Calculated properties

At the PBEsol level, SrHgIn2Ge (I4mm) shows a lowest q = 0 optical phonon frequency ν$_{opt}$ (minus sign if imaginary) of 17.50 cm-1. At the PBEsol level, CaMgGe (P63/mmc) shows a c$_{33}$ of 45.53 GPa, a c$_{44}$ of 44.24 GPa, a free-carrier plasma energy averaged over all directions of 2.589 eV, an ω$_{p}$ (basal plane) of 2.629 eV, a Drude ħω_p (c-axis component) of 2.505 eV and a direction-averaged resistivity scaling figure of merit (ρ$_{0λ}$) of 48.48 10⁻¹⁶ Ω m². According to optB88-vdW, NbRuRhCu (No. 47) has an E$_{form}$ of -0.21 eV per atom. According to MACE-MPA-0 (machine-learned potential), Mg$_{3}$TaN$_{3}$ (No. 63) (remark: without LO-TO splitting) has a highest Γ-point phonon frequency of 786 cm-1. According to PBEsol, B$_{4}$Al$_{2}$N$_{3}$P$_{3}$ (No. 21) has a bulk modulus of 181 GPa. According to SevenNet-0 (machine-learned potential), IrGa$_{2}$ (No. 225) has a c$_{11}$ of 126.1 GPa, a c$_{12}$ of 136.2 GPa and a c$_{44}$ of 12.03 GPa. At the r²SCAN level, hcp Ir shows a c$_{33}$ of 635.0 GPa, a c$_{44}$ of 101.0 GPa, a highest zone-center phonon frequency of the computed cell of 200.3 cm-1, a ν (Hill average) of 0.322, a polycrystalline longitudinal sound velocity of 5.104 km/s and an isotropic aggregate V$_{S}$ of 2.618 km/s. In experiments on Ir (Fm-3m), the Poisson's ratio is 0.26 and the longitudinal speed of sound is 5.38 km/s (298 K). In experiments on Ir (cubic, Fm-3m), the transverse speed of sound is 3.14 km/s (0 K). At the PBEsol level, D019 MoIr$_{3}$ shows an average volume per atom of 14.2 Å³/atom. When MoIr3 (P63/mmc) is measured, the volume is 14.29 Å³/atom (diffraction).